{"compound": "NaSbTe2", "space_group": "R-3m", "system": "+3.6% uniaxial strain along [0001]", "method": "PBEsol", "strain energy [meV atom⁻¹]": 3.497, "axial stress under uniaxial loading (tensile positive) [GPa]": 1.102, "directionally averaged hole effective mass (harmonic mean) [mₑ]": 0.594}
{"compound": "Se1 Te1 Zn2", "space_group": "P3m1", "system": "uniaxial strain ε = +3% along [0001]", "method": "SevenNet-l3i5 (machine-learned potential)", "strain energy [meV atom⁻¹]": 5.901, "axial stress under uniaxial loading (tensile positive) [GPa]": 2.353}
{"compound": "Cd1 Te2 Zn1", "space_group": "P4̄m2", "system": "(001) biaxial strain, ε = +2.4%", "method": "bond-order (force field)", "remark": "without LO-TO splitting", "top zone-centre optical mode [cm^-1]": 232}
{"compound": "N6 Nb5 Ta1", "space_group": "R32", "system": "P = 3 GPa", "method": "PBE", "relative change in volume ΔV/V_0 [%]": -0.927}
{"compound": "Se1 Te1 W1", "system": "atomically thin sheet, lattice fixed to that of WTeS", "method": "PBEsol", "average nearest-neighbor distance [Å]": 2.571, "height difference Δz between the highest and lowest atoms [Å]": 3.840, "average distance from the Se site to its 3 nearest neighbors [Å]": 2.514}
{"compound": "InS", "system": "sheet", "method": "WC", "remark": "without LO-TO splitting", "top zone-centre optical mode [cm^-1]": 297}
{"compound": "Hf2 N6 Ti3 Zr1", "space_group": "Cm", "system": "(001) biaxial strain, ε = -2%", "method": "PBEsol", "cell volume per atom [Å³ per atom]": 10}
{"compound": "Ga6 In2 Se7 Te1", "space_group": "P3m1", "system": "sheared by +5.4% between the [11̄00] and [0001] axes", "method": "HSE06@PBE", "theoretical band gap [eV]": 1.0}
{"compound": "cubic BaZrO₃", "space_group": "Pm3̄m", "method": "r2SCAN", "cell volume per atom [Å³ per atom]": 15, "lab value": "volume 14.73 Å³/atom (diffraction)"}
{"compound": "Fe1 P1 V1", "space_group": "F4̄3m", "method": "AM05", "shear modulus (VRH average) [GPa]": 121.6, "VRH-averaged elastic modulus E [GPa]": 311.6, "elastic stiffness constant C11 [GPa]": 383.9, "elastic stiffness constant C12 [GPa]": 164.2, "elastic stiffness constant C44 [GPa]": 130.1}
{"compound": "Mg1 Pt1 Sc1 Si1", "space_group": "P6₃mc", "system": "uniaxial strain ε = -3% along [11̄00]", "method": "PBEsol", "DOS within ~0.2 eV of E_F [states/eV per atom]": 0.341, "strain energy [meV atom⁻¹]": 9.404, "axial stress under uniaxial loading (tensile positive) [GPa]": -5.754}
{"compound": "Cr1 H2 Sc1", "space_group": "Pmmm", "system": "uniaxial strain ε = -1% along [001]", "method": "PBEsol", "magnetic moment per atom [μ_B/atom]": 0.5}
{"compound": "S2 Se1 Zn3", "space_group": "P3m1", "method": "PBEsol", "remark": "without LO-TO splitting", "top zone-centre optical mode [cm^-1]": 332}
{"compound": "Hf3 N5 Ti2", "space_group": "I4/mmm", "method": "PW91", "E_f [eV atom⁻¹]": -1.8}
{"compound": "Ba2 O6 Sn1 Ti1", "space_group": "Amm2", "system": "uniaxial strain ε = +2.4% along [100]", "method": "PBEsol", "theoretical smallest valence-to-conduction band gap at the same k-point [eV]": 2.431}
{"compound": "Al4 As1 P3", "space_group": "Amm2", "system": "+2% biaxial strain in (001), no Poisson relaxation", "method": "PBE", "average nearest-neighbor distance [Å]": 2.426, "minimum distance from Al to its nearest neighbors [Å]": 2.411, "maximum first-shell bond length around aluminum [Å]": 2.487}
{"compound": "Cu1 Mg1 O6 Zn4", "space_group": "P3m1", "method": "MACE-MPA-0 (machine-learned potential)", "cell volume per atom [Å³ per atom]": 12}
{"compound": "Hg4 S1 Se1 Te2", "space_group": "R3m", "method": "Stillinger-Weber (force field)", "B_0 [GPa]": 49}
{"compound": "Hg1 Sr1", "space_group": "Pm3̄m", "method": "WC", "DOS within ~0.2 eV of E_F [states/eV per atom]": 0.684, "average v_F [10⁵ m/s]": 6.018}
{"compound": "Cd6 Mg2 S3 Se5", "space_group": "Cm", "system": "(001) biaxial strain, ε = +2%", "method": "MACE-MPA-0 (machine-learned potential)", "cell volume per atom [Å³ per atom]": 28}
{"compound": "Ag3 Au3 In2", "space_group": "P6̄m2", "method": "PBEsol", "density [g/cc]": 13.30, "average nearest-neighbor distance [Å]": 2.913, "cell parameter a [Å]": 5.904, "lattice parameter c [Å]": 4.733, "average distance from the In site to its 12 nearest neighbors [Å]": 2.937}
{"compound": "B6 Ca1", "space_group": "Pm3̄m", "method": "r2SCAN", "remark": "without LO-TO splitting", "top zone-centre optical mode [cm^-1]": 1280, "lab value": "highest zone-centre phonon 1279 cm⁻¹ (powder, Raman at ambient pressure)"}
{"compound": "Mo1 Re1 S4", "space_group": "Pm", "system": "(001) biaxial strain, ε = +2%", "method": "PBE+D3(BJ)", "strain energy [meV atom⁻¹]": 7.280, "avg. in-plane stress (+ = tension) [GPa]": 3.216}
{"compound": "Pb1 S4 Si1", "space_group": "P4̄m2", "method": "LDA", "elastic stiffness constant C33 [GPa]": 33.03, "elastic stiffness constant C44 [GPa]": 10.87, "Poisson's ratio ν_H in the Hill approximation": 0.311}
{"compound": "Li2 N1 P1 Pb1", "space_group": "P4/mmm", "method": "PET-OMAD-S (machine-learned potential)", "B_0 [GPa]": 64}
{"compound": "CdHgAsI", "space_group": "R3m", "system": "+2.25% biaxial strain in the (11-20) plane, other dimensions held", "method": "PBE", "strain energy [meV atom⁻¹]": 4.501, "avg. in-plane stress (+ = tension) [GPa]": 0.854}
{"compound": "La1 Nb2 O8 Sc1", "space_group": "C2", "system": "lattice fixed to that of LaYNb₂O₈", "method": "PBEsol", "electron effective mass [mₑ]": 1.46}
{"compound": "Sr2ZrLaO6", "space_group": "Fm-3m", "method": "revPBE", "DOS within ~0.2 eV of E_F [states/eV per atom]": 0.722}
{"compound": "Al2 As1 P1", "space_group": "R3m", "method": "GFN1-xTB (tight binding)", "remark": "without LO-TO splitting", "top zone-centre optical mode [cm^-1]": 393}
{"compound": "C40 NbSi₂", "space_group": "P6₄22", "system": "uniaxial [11̄00] strain of +3%, laterally clamped", "method": "PET-OMat-S (machine-learned potential)", "strain energy [meV atom⁻¹]": 12.41, "axial stress under uniaxial loading (tensile positive) [GPa]": 8.533}
{"compound": "Ta1 Te4", "space_group": "P4/mcc", "system": "(001) biaxial strain, ε = -1.2%", "method": "PBE", "strain energy [meV atom⁻¹]": 2.667, "avg. in-plane stress (+ = tension) [GPa]": -1.153}
{"compound": "InSn", "space_group": "Cmme", "system": "at 1 GPa", "method": "PBE", "remark": "without LO-TO splitting", "top zone-centre optical mode [cm^-1]": 90}